Sn2Ge5Pb (R3m) by DFT (r2SCAN) -> bulk elastic modulus 51 GPa
KYSTe (R3m) by vdW-DF-cx -> calculated VBM–CBM gap 1.17 eV
ordered BCl1.5I1.5 (P-6), under an applied pressure of 0.5 GPa by r²SCAN+D3(BJ) -> volume per atom 32.8 Å³ per atom
ZrHf2SSe5 (P3m1), uniaxial strain ε = -0.5% along [11-20] by r²SCAN0 -> calculated VBM–CBM gap 1.90 eV
K2BaSrI6 (R3), -1.5% biaxial strain in the (0001) plane by HSE06+BSE -> real part of the complex refractive index at 589 nm with excitonic effects 2.001
Nb5Cu (P4/mmm) by hybrid DFT (HSE06) -> volume per atom 16.9 Å³ per atom
ordered Sn0.125Si0.375Ge0.5 (P3m1), under an applied pressure of 1 GPa by CHGNet 0.3.0 (machine-learned potential) (remark: without LO-TO splitting) -> highest-frequency Γ mode without LO–TO splitting 317 1/cm
SrCdSi (I-4m2) by PET-MAD-S 1.6 (machine-learned potential) -> lowest optical-branch frequency at the BZ center (negative for an imaginary mode) 78.81 1/cm
CaIn2O4 (Fd-3m), -2.4% (001) biaxial strain by DFT (r2SCAN) -> volume per atom 14.0 Å³ per atom
ZnAl4Sb4S (R3m) by DFT (r2SCAN) -> lowest optical-branch frequency at the BZ center (negative for an imaginary mode) 39.73 1/cm
delta′-NbN (P63/mmc), +1% (11-20) biaxial strain by DFT-PBEsol -> volume per atom 10.6 Å³ per atom [measured: unstrained NbN (P63/mmc): volume 10.55 Å³/atom (diffraction)]
Ti2Si3C5 (R3m) by DFT (r2SCAN) -> reciprocal of the direction-averaged inverse hole effective mass 0.728 m0